## La₂SeF₂Cl₂ (space group R3̄m), +1.2% uniaxial strain along [1-100]
PET-MAD-S 1.6+D3(BJ) (machine-learned potential) results
cell volume per atom: 22 Å³ per atom

## Au₂MgZnAs₂ (space group P4̄m2)
HSE12s results
cell volume per atom: 20 Å³ per atom

## Sc₂C₃N₆ (space group C2/m)
MS1 results
cell volume per atom: 11 Å³ per atom

## Fe₃Ga (space group Immm), +1% uniaxial strain along [010]
PBEsol results
cell volume per atom: 12 Å³ per atom
observed: unstrained Fe3Ga (Pm-3m): volume = 12.67 Å³/atom (diffraction)